{"formula": "rhombohedral cadmium(II) sulfide (CdS)", "sg": "R3m", "case": "-1.5% uniaxial strain along [1-100]", "xc": "Stillinger-Weber (force field)", "volume [Å³ per atom]": 25, "experiment": "unstrained CdS (F-43m): volume = 24.81 Å³/atom (diffraction)"}